SrRhFeB2 (I-4m2) by GGA-PBEsol (remark: without LO-TO splitting) -> highest zone-center phonon 669 cm⁻¹
SrBaAsI (R3m, No. 160), +1.6% biaxial strain in the (11-20) plane by HSE (remark: without LO-TO splitting) -> highest zone-center phonon 146 cm⁻¹
PdK2Cl4 (P4/mmm, No. 123) by GGA-PBEsol (remark: without LO-TO splitting) -> highest zone-center phonon 336 cm⁻¹; vs experiment: highest zone-centre phonon = 336 cm⁻¹ (vibrational spectroscopy)
TiHf3CN3 (Pm-3m, No. 221) by SevenNet-l3i5 (machine-learned potential) (remark: without LO-TO splitting) -> highest zone-center phonon 557 cm⁻¹
BaSi2 (P6/mmm, No. 191) by HSE (remark: without LO-TO splitting) -> highest zone-center phonon 450 cm⁻¹; vs experiment: BaSi2 (orthorhombic, Pnma): highest zone-centre phonon = 486 cm⁻¹ (film, Raman microscopy)
Zr6RuAlC4 (P-6m2) by GGA-PBEsol (remark: without LO-TO splitting) -> highest zone-center phonon 604 cm⁻¹
Pb3Sn2SeTe4 (I4mm), +1.2% uniaxial strain along [100] by GGA-PBEsol (remark: without LO-TO splitting) -> highest zone-center phonon 120 cm⁻¹
gamma-TaNO by GGA-PBEsol (remark: without LO-TO splitting) -> highest zone-center phonon 949 cm⁻¹; vs experiment: TaNO (P21/c): highest zone-centre phonon = 835 cm⁻¹ (powder, Raman at ambient conditions)
Be3CdS3Se (Pmm2, No. 25), +3% uniaxial strain along [100], other dimensions held by MACE-MPA-0 (machine-learned potential) (remark: without LO-TO splitting) -> highest zone-center phonon 558 cm⁻¹
MgHfIr2 (Fm-3m) by SOGGA (remark: without LO-TO splitting) -> highest zone-center phonon 322 cm⁻¹
WVO2 (R-3m, No. 166) by AM05 (remark: without LO-TO splitting) -> highest zone-center phonon 612 cm⁻¹
ThSeF2 (Pmmn, No. 59), on the lattice of ThSF2 by HSE (remark: without LO-TO splitting) -> highest zone-center phonon 427 cm⁻¹
Cu2AuPtPd (Cm, No. 8), at 10 GPa by EAM (force field) (remark: without LO-TO splitting) -> highest zone-center phonon 224 cm⁻¹
Mg2NiPd (Fm-3m) by r²SCAN (remark: without LO-TO splitting) -> highest zone-center phonon 311 cm⁻¹
rock-salt GaN, -3% biaxial strain in the (111) plane, other dimensions held by HSE (remark: without LO-TO splitting) -> highest zone-center phonon 340 cm⁻¹; vs experiment: unstrained GaN (F-43m): highest zone-centre phonon = 552 cm⁻¹
Mg2H2O3 (P-3m1, No. 164), -2% uniaxial strain along [11-20] by HSE06+D3 (remark: without LO-TO splitting) -> highest zone-center phonon 3990 cm⁻¹
AlIn3P3As (R3m, No. 160), on the lattice of In3AlP3Sb by GGA-PBEsol (remark: without LO-TO splitting) -> highest zone-center phonon 356 cm⁻¹
ScBaSiF (P4/nmm, No. 129), +1.5% biaxial strain in the (100) plane, other dimensions held by r²SCAN (remark: without LO-TO splitting) -> highest zone-center phonon 311 cm⁻¹
Ca3Cu2Zn2P4 (P-3m1), -4.5% uniaxial strain along [0001] by PET-MAD-S 1.6 (machine-learned potential) (remark: without LO-TO splitting) -> highest zone-center phonon 325 cm⁻¹
Sr3TiAl2O9 (P-3m1), -0.5% biaxial strain in the (0001) plane by r²SCAN (remark: without LO-TO splitting) -> highest zone-center phonon 768 cm⁻¹
Ba2IrO4 (I4/mmm), -0.5% biaxial strain in the (110) plane by PET-MAD-S 1.6 (machine-learned potential) (remark: without LO-TO splitting) -> highest zone-center phonon 564 cm⁻¹
Zn2Co3Ti (P4/mmm, No. 123) by r²SCAN (remark: without LO-TO splitting) -> highest zone-center phonon 309 cm⁻¹
HgLiAgSiS4 (I-4, No. 82), on the lattice of AgLiHgSiSe4 by GGA-PBEsol (remark: without LO-TO splitting) -> highest zone-center phonon 448 cm⁻¹
Fr2MoOI5 (I4mm), -3% uniaxial strain along [110] by r²SCAN (remark: not the ground state; without LO-TO splitting) -> highest zone-center phonon 982 cm⁻¹
ZnSc2O4 (R3m, No. 160), at 8 GPa by GGA-PBEsol (remark: without LO-TO splitting) -> highest zone-center phonon 702 cm⁻¹
Ag2PtNiO4 (P2/m, No. 10), +1.5% uniaxial strain along [010] by PET-OMat-S (machine-learned potential) (remark: without LO-TO splitting) -> highest zone-center phonon 612 cm⁻¹
Ni3Ba (R-3m, No. 166) by PET-OMat-S (machine-learned potential) (remark: without LO-TO splitting) -> highest zone-center phonon 255 cm⁻¹
Ga2InB2P5 (R3m, No. 160), at 1.5 GPa by SevenNet-0 (machine-learned potential) (remark: without LO-TO splitting) -> highest zone-center phonon 616 cm⁻¹
La3SbBiAs (C2/c, No. 15), at 2 GPa by r²SCAN (remark: without LO-TO splitting) -> highest zone-center phonon 155 cm⁻¹
In3Mo2Sb (Fmm2, No. 42) by PET-OMat-S (machine-learned potential) (remark: without LO-TO splitting) -> highest zone-center phonon 212 cm⁻¹
Lu4S4TeSe (C2/m, No. 12), on the lattice of Y4S4TeSe by PET-MAD-S 1.6 (machine-learned potential) (remark: without LO-TO splitting) -> highest zone-center phonon 304 cm⁻¹
PbSnGe4S2Te4 (Cm, No. 8), +3% biaxial strain in the (001) plane by PET-OMAD-S (machine-learned potential) (remark: without LO-TO splitting) -> highest zone-center phonon 198 cm⁻¹